DFT results

We ran r2SCAN on HfCo4Al5 (P4/mmm) and found that its heat of formation is -0.52 eV per atom. When 4H-SiC (P63mc) (+3% shear strain between [1-100] and [11-20]) is calculated with G0W0+BSE, the refractive index n at 589 nm with electron-hole interaction is 2.685. Experimentally, unstrained SiC (4H, P63mc) has a refractive index of 2.7. We ran PBEsol on ScHfP (P4/nmm) and found that its bulk elastic modulus is 120 GPa. We ran HSE06 on Nb2MoIr (Fm-3m) and found that its lowest optical-branch frequency at the BZ center (negative for an imaginary mode) is 140.1 cm⁻¹. When Rb2SiF6 (Fm-3m) is calculated with PBEsol (remark: without LO-TO splitting), the top zone-centre optical mode is 717 cm⁻¹. In the lab, it shows a highest zone-centre phonon of 732 cm⁻¹ (powder, infrared absorption in Nujol mull). When cubic Ba2BiTaO6 is calculated with r2SCAN, the heat of formation is -2.80 eV per atom. When SnSiMn6Ge4 (P6/mmm) is calculated with MACE-MPA-0 (machine-learned potential), the lowest optical-branch frequency at the BZ center (negative for an imaginary mode) is 51.06 cm⁻¹. When Ca2HfTi3Ir4 (C222) is calculated with PBEsol, the electronic density of states near the Fermi level (within about 0.2 eV) is 0.772 states/eV per atom. When Ag6CdGa (P4/mmm) (on the lattice of Ag6ZnGa) is calculated with HSE06, the computed band gap is 0.00 eV. When C2H2N4O12 (P21/c) (+2.4% biaxial strain in the (010) plane) is calculated with HSE06+D3(BJ) (remark: doubtful), the reciprocal of the direction-averaged inverse hole effective mass is 4.423 m0. When Ba3In2O6 (I4/mmm) is calculated with PBEsol (remark: doubtful), the reflectance at 589 nm is 13.77 %. We ran optB86b-vdW on Cs2ScI5 (P4/mmm) (+1.5% uniaxial strain along [001]) and found that its computed direct gap E_g,dir is 1.973 eV. When SnBi2ZrO6 (R3) is calculated with PBEsol, the m_e* is 0.68 m0. We ran PBEsol on Ni5AuIn9 (P31m) and found that its bulk elastic modulus is 108 GPa. We ran r2SCAN+rVV10 on HfVSeTe3 (Pm) and found that its average V-site bond length (6 nearest neighbors) is 2.727 angstrom. We ran PET-OMAD-S (machine-learned potential) on BaCa2NP (P4/mmm) and found that its volume per atom is 24.0 Å³ per atom. When YZnIn (C2/m) is calculated with PET-OMAD-S (machine-learned potential), the VRH shear modulus G is 43.59 GPa, the Young's modulus E in the Hill approximation is 107.9 GPa, the polycrystalline Poisson's ratio ν (Hill average) is 0.238, the speed of sound (longitudinal, polycrystalline) is 4.299 km/s, the aggregate shear-wave velocity V_S is 2.521 km/s and the Debye temperature from elastic constants is 298.2 K. When wurtzite MgTe (P63mc) is calculated with HSE06, the computed band gap is 3.30 eV. Measurements on it find a band gap of 3.49 eV (β, wurtzite, direct). We ran SCAN+rVV10 on Sc3Pt2Ga (Immm) and found that its electronic density of states near the Fermi level (within about 0.2 eV) is 0.515 states/eV per atom. When Ag2ZnSnS4 (I-42m) is calculated with AK13, the energy at which optical absorption first reaches 10 per micrometre is 2.541 eV, the reflectance at 589 nm is 20.16 %, the index of refraction at 589 nm is 2.587, the Im(ñ) at 589 nm is 0.307, the index of refraction at 193 nm is 2.154 and the Im(ñ) at 193 nm is 1.436. When Fe3N (P-6m2) is calculated with PBEsol, the volume per atom is 9.0 Å³ per atom. Experimentally, Fe3N (P6322) has a volume of 10.58 Å³/atom (diffraction). We ran B3LYP on beta-GaSe (P63/mmc) (+1% uniaxial strain along [0001]) and found that its energy at which optical absorption first reaches 10 per micrometre is 3.857 eV, its reflectance at 589 nm is 21.79 %, its index of refraction at 589 nm is 2.751, its Im(ñ) at 589 nm is 0.000, its index of refraction at 193 nm is 1.990 and its Im(ñ) at 193 nm is 2.112. When unstrained GaSe (phase not stated) is measured, the refractive index is 3 (at 514 nm, coarsely rounded value). When CaPb2Te3 (Immm) (+0.5% uniaxial strain along [010]) is calculated with PBEsol, the reciprocal of the direction-averaged inverse hole effective mass is 0.149 m0, the strain energy E_s is 0.249 meV atom⁻¹ and the uniaxial stress (tension positive) is 0.557 GPa. When cinnabar (HgS) (P3221) (at 1 GPa) is calculated with r2SCAN+D3(BJ), the m_e* is 0.55 m0. As measured, HgS (sphalerite, F-43m) at ambient pressure has an electron mass of 0.045 m_e. When CdCoF5 (Immm) (+2.4% shear strain between [010] and [001]) is calculated with r2SCAN, the maximum site-projected spin moment is 3.263 μB, the strain energy E_s is -0.658 meV atom⁻¹ and the shear stress σ_s is 0.012 GPa. We ran MACE-MPA-0+D3(BJ) (machine-learned potential) on MoH3F3 (R3m) (at 8 GPa) and found that its volume per atom is 7.7 Å³ per atom. We ran EAM (force field) on Pt5PdCo6 (Immm) and found that its volume per atom is 12.9 Å³ per atom. When Cs6OSe2 (P-3m1) is calculated with HSE06, the mass per unit volume is 4.562 g/cc, the average nearest-neighbour interatomic distance is 3.033 angstrom, the a-axis lattice constant is 8.082 angstrom, the length of lattice vector c is 6.250 angstrom and the avg. 1NN shell distance (Cs site) is 2.844 angstrom. When LaZr2Ge (Cmcm) is calculated with r2SCAN, the electronic density of states near the Fermi level (within about 0.2 eV) is 1.070 states/eV per atom, the VRH shear modulus G is 23.14 GPa, the Young's modulus E in the Hill approximation is 61.96 GPa, the polycrystalline Poisson's ratio ν (Hill average) is 0.339, the speed of sound (longitudinal, polycrystalline) is 3.834 km/s and the aggregate shear-wave velocity V_S is 1.894 km/s. We ran TASK on Cs2AuH5 (I4mm) (-3% biaxial strain in the (001) plane) and found that its computed band gap is 2.53 eV. We ran r2SCAN on perovskite KNiF3 (-0.75% biaxial strain in the (001) plane) and found that its mass per unit volume is 4.079 g/cc, its average nearest-neighbour interatomic distance is 2.151 angstrom, its shortest K–X distance (X in the first shell) is 2.803 angstrom, its distance from K to its farthest first-shell neighbor is 2.820 angstrom and its out-of-plane strain ε_⊥ for the (001) orientation is 0.429 %. As measured, unstrained KNiF3 (perovskite, Pm-3m) has a density of 3.99 g/cm³. We ran r2SCAN on MoCuCo (P21/m) (on the lattice of MoIrCo) and found that its electronic density of states near the Fermi level (within about 0.2 eV) is 0.604 states/eV per atom.